In4PAsSb2 (space group R3m) was studied in DFT (PBE), where its cell volume per atom equals 32 Å³ per atom.
Within DFT-LDA, PbGe (space group F-43m) is found to have a cell volume per atom of 30 Å³ per atom.
WMo6 (space group Fmmm) was studied in PET-OMat-S (machine-learned potential), where its cell volume per atom equals 16 Å³ per atom.
Ti6Fe16Sn7 (space group Fm-3m) was studied in DFT (PBE), where its cell volume per atom equals 16 Å³ per atom.
Within PET-OMat-S (machine-learned potential), CaZn2 (space group P6/mmm) (at 3 GPa) is found to have a cell volume per atom of 21 Å³ per atom.
L12 Pt3Zn (space group Pm-3m) (+2% uniaxial deformation along [001]) was studied in DFT (PBE), where its cell volume per atom equals 15 Å³ per atom. Experimentally, unstrained Pt3Zn (Pm-3m) has a volume of 14.75 Å³/atom (diffraction).
LuCuNCl (space group P3m1) was studied in DFT (PBE), where its cell volume per atom equals 18 Å³ per atom.
Within PET-OMat-S (machine-learned potential), TaP (space group I41md) is found to have a cell volume per atom of 16 Å³ per atom.
NbWAsP3 (space group Cm) ((001) plane strained biaxially by -1.2%) was studied in rev-vdW-DF2, where its cell volume per atom equals 16 Å³ per atom.
In2AlSb3 (space group P3m1) was studied in DFT (PBEsol), where its cell volume per atom equals 33 Å³ per atom.
GeSi3C3Sn (space group Pmm2) (+1.5% uniaxial deformation along [100]) was studied in DFT (PBE), where its cell volume per atom equals 14 Å³ per atom.
Within PET-OMat-S (machine-learned potential), vanadium(IV) oxide(R) (-1% uniaxial deformation along [001]) (remark: doubtful: it relaxed to a cell whose proportions differ from the given one's by over 8%) is found to have a cell volume per atom of 10 Å³ per atom. Experiment gives unstrained VO2 (P42/mnm) a volume of 9.77 Å³/atom (diffraction).
Within PBE+D3(BJ), HfSnS2Se2 (space group P3m1) is found to have a cell volume per atom of 24 Å³ per atom.
TlSe-type In0.5Ga0.5Se ((100) plane strained biaxially by -4.5%) was studied in PET-OMAD-S (machine-learned potential), where its cell volume per atom equals 23 Å³ per atom.
Within DFT (PBEsol), LuYO3 (space group P3m1) is found to have a cell volume per atom of 13 Å³ per atom.
Within DFT (PBEsol), HfSnO4 (space group Cm) is found to have a cell volume per atom of 14 Å³ per atom.
Within DFT (PBEsol), full-Heusler LiPd2Ge is found to have a cell volume per atom of 14 Å³ per atom.
Zr2CrSi6 (space group C222) (-1.2% biaxial strain in the (100) plane) was studied in DFT (PBE), where its cell volume per atom equals 15 Å³ per atom.
Within GFN1-xTB (tight binding), Ge2Si (space group P3m1) (-0.75% uniaxial deformation along [11-20]) is found to have a cell volume per atom of 23 Å³ per atom.
Within DFT (PBEsol), CuIn2PS2 (space group I-4m2) is found to have a cell volume per atom of 22 Å³ per atom.
SnGe3Si2N8 (space group Pm) ((001) plane strained biaxially by +0.5%) was studied in PET-OMat-S (machine-learned potential), where its cell volume per atom equals 13 Å³ per atom.
Pb2ZrTiO6 (space group P4mm) (-2% biaxial strain in the (001) plane) was studied in DFT (PBEsol), where its cell volume per atom equals 13 Å³ per atom.
CoNi2TeO6 (space group R3) ((0001) plane strained biaxially by +3%) was studied in PET-OMat-S (machine-learned potential), where its cell volume per atom equals 11 Å³ per atom.
Within DFT (PBE), ordered Hg0.375Zn0.625Se (space group Pm) ((001) plane strained biaxially by +1%) is found to have a cell volume per atom of 26 Å³ per atom.